| compound | symmetry | case | observed | functional | result |
|---|---|---|---|---|---|
| Co$_{2}$(PO$_{4}$)Cl | I4$_{1}$/amd | - | - | r2SCAN+U+rVV10 | largest atomic moment 2.60 μB; magnetisation 0.00 T; lead of parallel spins over the best other order -24 meV per magnetic atom |
| Ca2Hg2FeO5 | C2/m | double counting: following, kelvin: 600 | - | PBEsol+DMFT at 600 K, paramagnetic | paramagnet's gap by DMFT 1.2 eV; paramagnet's largest lasting local moment along one axis by DMFT 4.7 μB; largest instantaneous local moment along one axis by DMFT 4.73 μB |
| CrO(OH) | Pmn2$_{1}$ | - | CrO(OH) (bracewellite, Pnma): density 4.286 g/cm³ (calculated from X-ray cell) | r2SCAN+rVV10 | density 4.58 g/cm³; energy above competing phases -27 meV/atom; cohesive energy 4.93 eV/atom |
| CrTiSe$_{2}$ | P$\bar{3}$m1 | - | - | r2SCAN | formation energy -1.0 eV/atom |
| K$_{2}$CuF$_{4}$ | Cmce | bands: r2scan | - | constrained RPA (on r2SCAN's bands without spin) | repulsion U in the frontier d bands by constrained RPA 3.2 eV; ratio U/W of the frontier d bands by constrained RPA 7.21; ratio of the cost of moving an electron between two ions to its orbitals' spread by hopping 7.69 |
| ZrVGe | I4/mmm | - | - | PBEsol | volume 16 Å³/atom |
| YCrB$_{4}$ | Pbam | spin-paired calculation | YCrB4 (YCrB4 type, Pbam): density 5.14 g/cm³ | r2SCAN | density 5.25 g/cm³; cohesive energy 6.06 eV/atom |
| orthorhombic-I ZrO$_{2}$ | Pbca | - | ZrO2 (P21/c): volume 11.74 Å³/atom (diffraction) | r2SCAN | volume 11 Å³/atom |